rock-salt ScN (space group Fm-3m, cubic) by DFT (r2SCAN) → compression modulus 213 GPa; vs measured: bulk modulus 221 GPa (powder, synchrotron XRD in a diamond anvil cell to 53.9 GPa)
ordered Ba<sub>0.5</sub>Sr<sub>0.5</sub>ZrO<sub>3</sub> (space group I-42m, tetragonal) by DFT (PBE) (remark: doubtful) → hole effective mass (harmonic mean over directions) 2.345 m0